Formula; Symmetry; Case; Theory; Remark; Cell volume per atom [Å³/atom]; experimental value
silicon; -; -; PBE+D2; -; 20; volume 20.02 Å³/atom (diffraction)
PdRuFe4; Cmme; -; DFT-PBE; -; 13; -
PdNiAgIn2; P3m1; +1.5% (0001) biaxial strain; MACE-MPA-0 (machine-learned potential); -; 19; -
CdHfBr6; R3; -; PET-OMAD-S+D3(BJ) (machine-learned potential); -; 28; -
CoNi2Si6; Immm; -; DFT (r2SCAN); -; 13; -
MgAg2; Fd-3m; -; rVV10; -; 20; -
germanium(II) oxide; P4/nmm; -; DFT (LDA); -; 13; -
ordered PbGe0.5Si2.5; Cm; -; DFT (r2SCAN); -; 25; -
Y3Pd4; R-3; +1.5% [0001] uniaxial strain; DFT-PBEsol; -; 20; -
Sn3Ge4Si5; P3m1; -0.5% biaxial strain in the (0001) plane; GFN1-xTB (tight binding); -; 25; -
Co7AuIn4; P2/m; -; DFT (r2SCAN); -; 14; -
tetragonal BaO2; I4/mmm; -; optB88-vdW; -; 17; volume 16.33 Å³/atom (diffraction)
Cd2Zn4S3Te3; Cm; +1% biaxial strain in the (001) plane; DFT-PBE; -; 27; -
h-tungsten(VI) oxide; P6/mmm; at 8 GPa; MACE-MPA-0 (machine-learned potential); -; 15; WO3 (P6/mmm) at ambient pressure: volume 14.99 Å³/atom (diffraction)
In8P3As5; Pm; +1% biaxial strain in the (001) plane; PET-OMat-S+D3(BJ) (machine-learned potential); -; 28; -
beta-tridymite silicon dioxide; -; -; PET-OMat-S (machine-learned potential); -; 17; volume 15.23 Å³/atom (diffraction)
monoclinic Cr3S4; -; -; MACE-MPA-0 (machine-learned potential); not the ground state; 17; volume 15.71 Å³/atom (diffraction)
AlBP2; P-6m2; -; PBE+D3(BJ); -; 19; -
MgHfOs2C4; P4mm; -; PET-OMat-S (machine-learned potential); -; 12; -
ordered Ba1.5Sr0.5Bi; Immm; +1.5% (010) biaxial strain; PET-OMat-S (machine-learned potential); -; 46; -
Ti7NbC4; R3m; +2.4% (10-10) biaxial strain; GFN1-xTB (tight binding); -; 12; -
Sc3P2; P4/m; -1.5% (001) biaxial strain; SevenNet-l3i5 (machine-learned potential); -; 19; -
ordered Zn0.5Cd0.5Se0.25Te0.75; R3m; -2.4% (0001) biaxial strain; MACE-MPA-0 (machine-learned potential); -; 31; -
TiGeSi; C2/c; -1% [001] uniaxial strain; MACE-MPA-0 (machine-learned potential); -; 15; -
TaGe2; P6222; -0.5% uniaxial strain along [0001]; SevenNet-0 (machine-learned potential); -; 16; unstrained TaGe2 (P6222): volume 15.79 Å³/atom (diffraction)
SrPbTi2O6; Fm-3m; -1.5% [111] uniaxial strain; PET-OMAD-S (machine-learned potential); -; 12; -
SrCa2F6; I4/mmm; -2% (001) biaxial strain; r2SCAN+D3(BJ); -; 14; -
Sn2PbSiO8; I-4m2; -; DFT-PBEsol; -; 12; -
FeCoPtNi; Pmmm; -; DFT-PBEsol; -; 12; -
ordered W0.75Mo0.25; R-3m; +2.4% (11-20) biaxial strain; EAM (force field); -; 16; -
W2CoPt; Pmm2; -; DFT (r2SCAN); -; 14; -
zinc-blende Sn0.5Ge0.5; -; at 3 GPa; PET-OMat-S (machine-learned potential); -; 28; -